Crystal; Functional; Fe spin moment [μ_B]; expt.
B20 iron monogermanide; r2SCANh; 2.72; ordered moment 1 μB (cubic B20, for Fe, quoted from earlier work)
kagome Fe3Sn2; r2SCAN meta-GGA; 2.67; ordered moment 2.02 μB (rhombohedral, for Fe, 4.2 K)